Computed values

Q: What does PET-MAD-S 1.6 (machine-learned potential) give for Sc₃Ga₅BAl₃N₁₂ in P31m, no. 157 (-3% biaxial strain in the (10-10) plane)?
A: The strain energy is 21.84 meV per atom and the mean in-plane stress (negative in compression) is -10.16 GPa.

Q: What does PET-OMAD-S (machine-learned potential) give for dolomite CaMgC₂O₆ in R3̄, no. 148 (-1.2% biaxial strain in the (0001) plane)?
A: The cell volume per atom is 10.5 Å³ per atom.
In the lab, unstrained CaMgC2O6 (R-3) shows a volume of 10.71 Å³/atom (diffraction).

Task: estimate the DFT (PBE) result for the niobium zirconium nitride Nb₂Zr₂N₃ in I4/mmm, no. 139 (+3.6% uniaxial strain along [110]).
Answer: average strain perpendicular to the loading direction -0.984 %

Q: What does r2SCAN meta-GGA give for Sn₂CGe in P6₃mc, no. 186?
A: The density of electronic states g(E) within roughly 0.2 eV on either side of the Fermi level is 0.176 states/eV per atom.

Q: What does PET-MAD-S 1.6 (machine-learned potential) give for ZrSiS in P4/nmm (+0.8% uniaxial strain along [100])?
A: The strain energy is 0.664 meV per atom and the stress along the uniaxial loading direction (positive for tension) is 1.515 GPa.

Q: What does GW (G0W0@LDA) give for SnSiO₄ in Cmmm, no. 65 (-1% uniaxial strain along [100])?
A: The calculated smallest direct gap is 3.946 eV.

Q: What does HSE06 hybrid DFT give for Mo₂Se₃Te in P6̄m2, no. 187 (P3m1 order with 15% unlike pairs)?
A: The calculated bandgap is 0.70 eV.
Experiment gives Mo2Se3Te (alloy, P63/mmc) an optical gap of 1.42 eV (1 layer, photoluminescence peak).

Task: estimate the PET-OMat-S (machine-learned potential) result for Ti₂TaWAl₈ intermetallic in Imm2, no. 44 (+1.5% uniaxial strain along [100]).
Answer: strain energy 1.209 meV per atom and stress along the uniaxial loading direction (positive for tension) 1.597 GPa

Q: What does PBE+D3 give for Au₅CuSn₆ intermetallic in P3̄m1, no. 164 (+1.6% biaxial strain in the (0001) plane, other dimensions held)?
A: The density of electronic states g(E) within roughly 0.4 eV on either side of the Fermi level is 0.347 states/eV per atom.

Task: estimate the HSE06@PBE result for HfZr₂SiO₈ in P4̄2m, no. 111 (at 7.5 GPa).
Answer: calculated bandgap 6.02 eV

Task: estimate the RPBE result for Heusler Ru₂FeSi.
Answer: average Fermi velocity 3.390 10⁵ m/s, electron spin polarization in an energy window around E_F 61.02 % and largest atomic spin magnetic moment 3.011 μ_B
As measured, it has an ordered moment of 3.7 μB (Heusler, L21/B2, for Fe, 4.2 K).

Task: estimate the HSE06@PBE result for Cd2SSe in P3m1.
Answer: calculated smallest direct gap 1.612 eV

Q: What does PET-OMAD-S (machine-learned potential) give for wurtzite GaN in P63mc (+2% uniaxial strain along [0001], other dimensions held)?
A: The strain energy is 5.072 meV per atom and the stress along the uniaxial loading direction (positive for tension) is 6.984 GPa.

Task: estimate the AM05 result for the gold copper mercury silicide AuCuHg₂Si₂ in F222, no. 22 (remark: doubtful: it includes the strain energy of another functional's geometry).
Answer: formation energy per atom 0.23 eV per atom

Q: What does PBE+D3(BJ) give for Ga₄Se₃S in P3m1, no. 156?
A: The formation energy per atom is -0.59 eV per atom.

Q: What does r2SCAN+D4 give for CsS2O6 in R-3m?
A: The formation energy per atom is -0.76 eV per atom.

Task: estimate the PET-OMAD-S (machine-learned potential) result for rhombohedral double perovskite Ba₂BiTaO₆.
Answer: cell volume per atom 15.6 Å³ per atom

Q: What does PBE0@PBE give for ZrSi₂O₆ in C222, no. 21 (+4.5% shear strain between [001] and [100])?
A: The calculated smallest direct gap is 7.712 eV.

Task: estimate the PET-OMAD-S+D3(BJ) (machine-learned potential) result for BiSbSe3 in R3m.
Answer: formation energy per atom -0.32 eV per atom

Task: estimate the r2SCAN meta-GGA result for the hafnium zirconium nitride Hf₅ZrN₆ in P2/m, no. 10 (+2% biaxial strain in the (001) plane).
Answer: density of electronic states g(E) within roughly 0.4 eV on either side of the Fermi level 0.283 states/eV per atom and mean in-plane stress (negative in compression) 9.525 GPa

Q: What does DFT (PBE) give for a sheet of cadmium indium aluminum oxide CdInAlO₄ (remark: doubtful)?
A: The IP is 4.82 eV.

Task: estimate the DFT (PBEsol) result for hexagonal La2O2S in P-3m1 (+1.2% uniaxial strain along [0001]).
Answer: average strain perpendicular to the loading direction -0.335 %

Task: estimate the r2SCAN meta-GGA result for C₃Sn₃N₈ in P6̄, no. 174 (at 10 GPa).
Answer: calculated smallest direct gap 0.618 eV

Q: What does DFT (PBE) give for cubic perovskite barium zirconium oxide (+1% uniaxial strain along [111])?
A: The cell volume per atom is 15.3 Å³ per atom.
When unstrained BaZrO3 (Pm-3m) is measured, the volume is 14.73 Å³/atom (diffraction).